{"compound": "AlCu6Ti5", "space_group": "Immm", "system": "+1.6% biaxial strain in the (010) plane", "method": "r2SCAN", "mean atomic volume [Å³ per atom]": 14.2}
{"compound": "AlRh7", "space_group": "Fm-3m", "system": "-1.5% biaxial strain in the (001) plane", "method": "PBEsol", "mean atomic volume [Å³ per atom]": 13.3}
{"compound": "C23H11F5O2S2", "space_group": "P-1", "system": "at 0.5 GPa", "method": "PET-OMat-S+D3(BJ) (machine-learned potential)", "mean atomic volume [Å³ per atom]": 10.3, "experimental value": "C23H11F5O2S2 (P-1) at ambient pressure: volume = 11.21 Å³/atom (293 K, diffraction)"}
{"compound": "Bi2In9Sn", "space_group": "P4/mmm", "system": "+0.5% biaxial strain in the (001) plane", "method": "PBEsol", "mean atomic volume [Å³ per atom]": 26.9}
{"compound": "AsHgP", "space_group": "R3m", "method": "HSE06", "remark": "doubtful: it relaxed to a cell whose proportions differ from the given one's by over 8%", "mean atomic volume [Å³ per atom]": 27.0}
{"compound": "rock salt gallium monophosphide", "method": "HSE06", "mean atomic volume [Å³ per atom]": 16.7, "experimental value": "GaP (F-43m): volume = 20.24 Å³/atom (diffraction)"}
{"compound": "Cr3Si-type Mo3Pt", "method": "AM05", "mean atomic volume [Å³ per atom]": 15.2, "experimental value": "volume = 15.50 Å³/atom (diffraction)"}
{"compound": "Cu2Se3Si", "space_group": "Cm", "system": "Cm order with 50% unlike pairs", "method": "optB86b-vdW", "mean atomic volume [Å³ per atom]": 21.3}
{"compound": "Al3AsIn2P4", "space_group": "R3m", "system": "+1.6% biaxial strain in the (0001) plane", "method": "GFN1-xTB (tight binding)", "mean atomic volume [Å³ per atom]": 23.8}
{"compound": "C2N2SSc8Se3", "space_group": "C2/m", "method": "PBEsol", "mean atomic volume [Å³ per atom]": 15.2}
{"compound": "Co5Ni3", "space_group": "Cmmm", "method": "PET-OMat-S (machine-learned potential)", "mean atomic volume [Å³ per atom]": 10.8}
{"compound": "Fe2CoNi3", "space_group": "P2/m", "method": "LDA", "mean atomic volume [Å³ per atom]": 10.3}
{"compound": "stannite Cu2HgGeS4", "space_group": "I-42m", "system": "-2% biaxial strain in the (100) plane", "method": "HSE12+SOC", "mean atomic volume [Å³ per atom]": 19.7, "experimental value": "unstrained Cu2HgGeS4 (I-42m): volume = 19.84 Å³/atom (diffraction)"}
{"compound": "C6H8N10O10", "space_group": "P-1", "system": "+1.6% biaxial strain in the (010) plane", "method": "HSE06+D3", "mean atomic volume [Å³ per atom]": 10.3, "experimental value": "unstrained C6H8N10O10 (P-1): volume = 10.11 Å³/atom (173 K, diffraction)"}
{"compound": "CGe2Ni2Y2", "space_group": "C2/m", "system": "at 4 GPa", "method": "PBEsol", "mean atomic volume [Å³ per atom]": 15.3}
{"compound": "Ta7Au6", "space_group": "R-3m", "method": "PET-OMAD-S (machine-learned potential)", "mean atomic volume [Å³ per atom]": 17.4}
{"compound": "Au2BaPb2", "space_group": "P21/m", "method": "r2SCAN", "mean atomic volume [Å³ per atom]": 28.5}
{"compound": "Na2SnCl4I2", "space_group": "I4/mmm", "method": "MACE-MPA-0 (machine-learned potential)", "mean atomic volume [Å³ per atom]": 31.7}
{"compound": "aluminium(II) oxide", "space_group": "Imm2", "method": "CHGNet 0.3.0 (machine-learned potential)", "remark": "doubtful: it relaxed to a cell whose proportions differ from the given one's by over 8%", "mean atomic volume [Å³ per atom]": 15.0}
{"compound": "AgK2", "space_group": "P6/mmm", "method": "MACE-MPA-0 (machine-learned potential)", "mean atomic volume [Å³ per atom]": 40.5}
{"compound": "LaCr2Si2", "space_group": "I4/mmm", "system": "-0.8% uniaxial strain along [110]", "method": "PBEsol", "mean atomic volume [Å³ per atom]": 17.2}
{"compound": "B19 VPt", "space_group": "Pmma", "system": "at 2.5 GPa", "method": "r2SCAN", "mean atomic volume [Å³ per atom]": 13.9, "experimental value": "VPt (P4/mmm) at ambient pressure: volume = 14.08 Å³/atom (diffraction)"}
{"compound": "Ca3O6Ru", "space_group": "C2/m", "method": "MACE-MPA-0 (machine-learned potential)", "mean atomic volume [Å³ per atom]": 13.4}
{"compound": "FeTa5", "space_group": "Cmmm", "system": "spins alternating (001) planes", "method": "r2SCAN", "mean atomic volume [Å³ per atom]": 16.8}